First-principles data

Q: What does BEEF-vdW give for cubic Hf3N4 (I-43d)?
A: The isotropic modulus of rigidity is 116 GPa, the isotropic modulus of elasticity E is 292 GPa, the ν (polycrystalline) is 0.263, the second-order elastic constant C11 is 383 GPa, the second-order elastic constant C12 is 117 GPa and the second-order elastic constant C13 is 117 GPa.

Task: estimate the rVV10 result for Ge.
Answer: isotropic modulus of rigidity 41.1 GPa, isotropic modulus of elasticity E 98.8 GPa, ν (polycrystalline) 0.204, second-order elastic constant C11 95.7 GPa, second-order elastic constant C12 35.5 GPa and second-order elastic constant C13 35.5 GPa
In the lab, it shows a shear modulus of 56.6 GPa (diamond, isotropic polycrystal average), a Young's modulus of 130 GPa, a Poisson's ratio of 0.207 (isotropic average of measured elastic constants), a C11 of 129 GPa (cubic, single crystal, 298 K) and a C12 of 48.23 GPa (single crystal, 298 K).